{"compound": "monoclinic Zr₂NbWC₄", "space_group": "C2/m", "method": "r2SCAN", "unit-cell edge length a [angstrom]": 10.72, "cell parameter along the b axis [angstrom]": 3.211, "c-axis length [angstrom]": 5.557, "volumetric mass density [g/cm³]": 8.937, "average distance from each atom to its closest neighbor [angstrom]": 2.244, "angle β between the conventional lattice vectors a and c [degrees]": 99.93}
{"compound": "orthorhombic Pd₄Pt₂Si₃", "space_group": "Amm2", "method": "PET-OMat-S (machine-learned potential)", "G_VRH [GPa]": 50.77, "E_Hill [GPa]": 139.4}
{"compound": "rhombohedral C₂Si₃", "space_group": "R3m", "method": "PBE", "near-Fermi-level density of states (DOS, window half-width ≈ 0.2 eV) [states/eV per atom]": 0.142}
{"compound": "Sn5Ge3O8", "space_group": "Imm2", "method": "r2SCAN+rVV10", "reciprocal of the direction-averaged inverse hole effective mass [m0]": 1.620}
{"compound": "Ni2CuSb", "space_group": "Fm-3m", "method": "PBE", "mean atomic volume [Å³ per atom]": 13.5}
{"compound": "trigonal PdPtTe₂", "space_group": "P-3m1", "system": "at 3 GPa", "method": "PBEsol", "theoretical bandgap energy [eV]": 0.00}
{"compound": "monoclinic AsB₃O₆", "space_group": "C2", "system": "+1% uniaxial strain along [001]", "method": "r2SCAN", "mean atomic volume [Å³ per atom]": 10.8}
{"compound": "rhombohedral PbHfO₃", "space_group": "R3m", "system": "-1% biaxial strain in the (0001) plane", "method": "PBE", "ε⊥ (normal to the (0001) plane) [%]": 0.832}
{"compound": "tetragonal ordered Ga₀.₂₅Al₀.₇₅P₀.₅Sb₀.₅", "space_group": "P-4m2", "method": "SevenNet-l3i5 (machine-learned potential)", "heat of formation [eV/atom]": -0.35}
{"compound": "tetragonal CoNiSi₄", "space_group": "P4/mmm", "system": "+1.5% uniaxial strain along [100]", "method": "GFN1-xTB (tight binding)", "mean atomic volume [Å³ per atom]": 14.2}
{"compound": "monoclinic ordered BiSbSe₁.₅Te₁.₅", "space_group": "Cm", "method": "r2SCAN+D4", "CBM effective mass [m0]": 0.15}
{"compound": "alpha-PbF₂", "method": "PBEsol", "unit-cell edge length a [angstrom]": 6.398, "cell parameter along the b axis [angstrom]": 3.861, "c-axis length [angstrom]": 7.651, "volumetric mass density [g/cm³]": 8.617, "average distance from each atom to its closest neighbor [angstrom]": 2.438, "min. NN distance for Pb [angstrom]": 2.429, "expt.": "a = 6.44, b = 3.899, c = 7.651 Å (diffraction, on the paper's own axes), density 8.24 g/cm³ (α, orthorhombic)"}